Computed values

BiGeTa6 [P4/mmm]
functional: DFT (r2SCAN)
calculated E_g: 0.00 eV

S4Sc2Sr [P2_1/m]
functional: DFT (r2SCAN)
V/N: 24.3 Å^3/atom
lab value: S4Sc2Sr (Pnma): volume = 21.44 Å³/atom (diffraction)

LaMo2N6Y [P4_2/mnm]
functional: DFT (r2SCAN)
mass density: 6.85 g/cm3
ΔE vs. competing phases: 151 meV/atom
atomisation energy per atom: 5.76 eV per atom
DOS(E_F): 0.18 per eV per atom

infinite-layer CuO2Sr [P4/mmm]
functional: a test of r2SCAN+U's magnetic order (no splitting calculated)
remark: not an altermagnet
mean altermagnetic spin-splitting energy calculated with the HSE06 hybrid functional: 0.000 eV

AuBO4Sn [P1]
functional: r2SCAN+rVV10
mass density: 7.77 g/cm3
ΔE vs. competing phases: 99 meV/atom
atomisation energy per atom: 5.25 eV per atom
DOS(E_F): 0.08 per eV per atom

As2Se3Si3 [C2]
functional: r2SCAN+rVV10
total magnetic moment per atom: 0.00 Bohr magnetons per atom

GeSe [Pm]
functional: optB86b-vdW
total magnetic moment per atom: 0.00 Bohr magnetons per atom

PrEuTiO4 [P-1]
functional: r2SCAN+U
ΔE_f: -3.33 eV per atom

GeS7Sb2 [P6_3cm]
functional: r2SCAN+rVV10
total magnetic moment per atom: 0.00 Bohr magnetons per atom

Au3La4Ni [Pmm2]
functional: DFT (r2SCAN)
ΔE_f: -0.72 eV per atom

IrTeY [F-43m]
functional: r2SCAN+rVV10
mass density: 9.87 g/cm3
ΔE vs. competing phases: 222 meV/atom
atomisation energy per atom: 5.81 eV per atom
DOS(E_F): 0.01 per eV per atom

CoHf2Se6 [P-3m1]
functional: r2SCAN+rVV10
total magnetic moment per atom: 0.00 Bohr magnetons per atom

BBiCrPTe6 [P1]
functional: r2SCAN+rVV10
remark: the magnetic order is undecided
largest atom-resolved magnetic moment: 3.14 μ_B
magnetisation μ_0M: 0.12 T
FM stabilisation energy against the most favourable competing order: 0.0 meV per magnetic atom

AsCo [I4/mmm]
functional: r2SCAN+rVV10
ΔE_f: -0.01 eV per atom
lab value: AsCo (Pnma): formation enthalpy = -0.21 eV/atom (298.15 K)

CuO10V4 [C2/m]
functional: DFT (r2SCAN)
remark: the magnetic order is undecided
total magnetic moment per atom: 0.00 Bohr magnetons per atom

GaLi3MnMo2NiO8 [C222]
functional: r2SCAN+U
remark: the magnetic order is undecided
largest atom-resolved magnetic moment: 4.15 μ_B
magnetisation μ_0M: 0.00 T
FM stabilisation energy against the most favourable competing order: -120 meV per magnetic atom

Cu8Si [Fm-3m]
functional: DFT (r2SCAN)
ΔE_f: -0.01 eV per atom

GeMnTi6 [Pmma]
functional: DFT (r2SCAN)
V/N: 16.4 Å^3/atom

C2Pa2Zn [I4/mmm]
functional: DFT (r2SCAN)
total magnetic moment per atom: 0.00 Bohr magnetons per atom

Cr2MnNa2Se6 [C2/m]
functional: DFT (r2SCAN)
G: 25 GPa
tensile modulus: 63 GPa

LiCu3Mn5O12 [I212121]
functional: r2SCAN+U
V/N: 10.2 Å^3/atom

Cu12GeS16V4 [R3m], double counting: fixed, bands: r2scan, kelvin: 600
functional: r2SCAN+DMFT at 600 K with a fixed double counting, paramagnetic
PM-state E_gap (DMFT): 0.0 eV
m*/m_band (DMFT): 1.26
Sommerfeld parameter γ per f.u. in dynamical mean-field theory (DMFT): 79.1 mJ/(mol K²)
maximum persistent local magnetic moment along one axis in the paramagnetic state (DMFT): 0.64 μ_B
largest DMFT instantaneous on-site magnetic moment (z component): 1.84 μ_B

Ca2NiCoN2 [Pmmm], double counting: fixed, bands: r2scan, kelvin: 600
functional: r2SCAN+DMFT at 600 K with a fixed double counting, paramagnetic
PM-state E_gap (DMFT): 0.0 eV
maximum persistent local magnetic moment along one axis in the paramagnetic state (DMFT): 1.00 μ_B

N4Sc2W [Fd-3m]
functional: DFT (r2SCAN)
G: 113 GPa
tensile modulus: 289 GPa

BSc3 [P-6m2]
functional: DFT (r2SCAN)
mass density: 3.17 g/cm3
ΔE vs. competing phases: 15 meV/atom
atomisation energy per atom: 4.89 eV per atom
DOS(E_F): 0.62 per eV per atom

Co2InNi3 [P2_1/m]
functional: DFT (r2SCAN)
V/N: 12.1 Å^3/atom

FeOsY [P4_122]
functional: DFT (r2SCAN)
G: 62 GPa
tensile modulus: 164 GPa

MoSe3Y [P4/mmm]
functional: r2SCAN+rVV10
ΔE_f: -1.09 eV per atom

AsIn3S6 [R-3]
functional: r2SCAN+rVV10
total magnetic moment per atom: 0.00 Bohr magnetons per atom

In3N5Ti2 [P3]
functional: DFT (r2SCAN)
ΔE_f: -0.76 eV per atom

HfMnZn2 [P-6m2]
functional: DFT (r2SCAN)
V/N: 15.9 Å^3/atom

Mn9Ir4Pd7 [P4/m]
functional: DFT (r2SCAN)
mass density: 11.63 g/cm3
ΔE vs. competing phases: 60 meV/atom
atomisation energy per atom: 4.75 eV per atom
DOS(E_F): 0.61 per eV per atom